GW (G0W0@PBE) run on wurtzite beryllium oxide (space group P6_3mc), uniaxially strained by +1% along [11-20] finished: calculated smallest direct gap = 10.29 eV; vs measured: unstrained BeO (wurtzite, P63mc): band gap = 10.6 eV
r2SCAN run on SnGe3 (space group P63mc), +0.5% biaxial strain in the (0001) plane finished: volume = 26.0 Å³/atom
SevenNet-0 (machine-learned potential) run on MnFe2Co (space group C2/m) (remark: doubtful: it relaxed to a cell whose proportions differ from the given one's by over 8%) finished: volume = 11.0 Å³/atom
PET-OMAD-S (machine-learned potential) run on Cd3B2Pb3C2 (space group P-6m2) finished: volume = 19.1 Å³/atom
PBEsol run on NaLi2CuO2 (space group I4mm), -1.5% biaxial strain in the (001) plane finished: lattice constant a = 3.562 Å, lattice constant c = 10.74 Å, density = 3.228 g/cm³, mean distance to the nearest neighbour = 1.930 Å, shortest distance from Cu to its first shell of neighbours = 1.786 Å, longest distance from Cu to its first shell of neighbours = 1.822 Å
PBEsol run on Co4InBi (space group P-6m2) finished: energy of formation = 0.38 eV/atom
LDA run on SnZnO2 (space group P2_1/m), at 9 gigapascals finished: calculated smallest direct gap = 0.985 eV
PBE run on gallium arsenide (space group P6_3/mmc), at 4 gigapascals finished: density of states at the Fermi level = 0.385 states/eV per atom, mean Fermi velocity = 8.812 10⁵ m/s
r2SCAN run on Ga3Ge (space group P63/mmc) finished: energy of formation = 0.24 eV/atom
SevenNet-l3i5 (machine-learned potential) run on GaAlNP (space group P3m1), +0.8% biaxial strain in the (0001) plane finished: energy relative to the unstrained cell = 0.903 meV/atom, mean in-plane stress, positive in tension = 1.191 GPa
r2SCAN+D3(BJ) run on TiSSe (space group P3m1), using the HfSSe cell parameters (remark: doubtful) finished: mean electron mass = 1.16 m_e
CHGNet 0.3.0 (machine-learned potential) run on MnCoPd3Ni3 (space group P-4m2), -3% biaxial strain in the (001) plane finished: volume = 12.7 Å³/atom
PET-OMat-S (machine-learned potential) run on RhCuAs (space group P-62m) finished: energy of formation = -0.16 eV/atom
rSCAN run on Ru7Si4 (space group P-6m2) finished: energy of formation = -0.19 eV/atom
PBE run on CuPt-ordered InGaSb2 (space group R3m), -1.6% biaxial strain in the (0001) plane finished: lattice constant a = 4.462 Å, lattice constant c = 22.43 Å, density = 5.516 g/cm³, mean distance to the nearest neighbour = 2.719 Å, shortest distance from Sb to its first shell of neighbours = 2.684 Å, longest distance from Sb to its first shell of neighbours = 2.853 Å
Stillinger-Weber (force field) run on Zn6SeS2Te3 (space group P31m), under biaxial strain of +1.6% in the (0001) plane finished: volume = 25.2 Å³/atom
HSE06@PBE run on MoSBr (space group F-43m) finished: calculated band gap = 1.68 eV
PBE0 run on Ga6Te3Se2S, sheet, +6% uniaxial strain along a shortest lattice vector finished: calculated smallest direct gap = 2.161 eV
PET-MAD-S 1.6 (machine-learned potential) run on Cd2HgS2Se (space group Imm2) finished: lowest optical phonon at the zone centre (negative if imaginary) = 27.60 cm⁻¹
GW (G0W0@PBEsol) run on ScAlN2 (space group P3m1), -3.6% uniaxial strain along [11-20], other dimensions held finished: calculated smallest direct gap = 4.567 eV
PBE run on Cs3KAg2Bi2 (space group Pm) finished: lattice constant a = 7.021 Å, lattice constant b = 6.945 Å, lattice constant c = 7.545 Å, density = 5.059 g/cm³, mean distance to the nearest neighbour = 3.360 Å, β of the conventional cell = 107.1 °
LDA run on SnZrBa2O6 (space group P4/mmm), uniaxially strained by +3% along [001] finished: mean electron mass = 0.30 m_e
AM05 run on niobium phosphide (space group I4_1md) finished: lowest optical phonon at the zone centre (negative if imaginary) = 181.6 cm⁻¹
PBE run on platinum disulfide, freestanding sheet finished: calculated smallest direct gap = 1.884 eV